Calculated properties

crystal  symmetry  case  theory  volume per atom [Å³ per atom]  experiment
Cu2Si  P6_3/mmc  6 GPa  PBE  12  -
AlSc4N5  I4/m  +1.5% uniaxial strain along [001]  PET-MAD-S 1.6 (machine-learned potential)  11  -
Ta5W3  Cmm2  -  r2SCAN  17  -
Al6Se7  P2_1/m  -  PBEsol  21  -
2H-Si0.5Ge0.5  -  -1.5% axial strain in the [1-100] direction  Tersoff (force field)  21  -
WMoSe4  P-6m2  +1% biaxial strain in the (0001) plane  LDA  20  -
AlGe2O6Ta  Fm-3m  6 GPa  LDA  11  -
bcc Fe  Im-3m  (001)-plane biaxial strain: -3%  PBE  11  unstrained Fe (Im-3m): volume 11.64 Å³/atom (10 K, diffraction)
diamond cubic Si  Fd-3m  -  SCAN  20  volume 20.02 Å³/atom (300 K, diffraction)
Na2SnPbI6  P4/mmm  -  PBE  51  -
alpha-W  -  -  GFN1-xTB (tight binding)  17  volume 15.85 Å³/atom (298 K, diffraction)
AlGaMgO4  R3m  -  SevenNet-l3i5+D3(BJ) (machine-learned potential)  10  -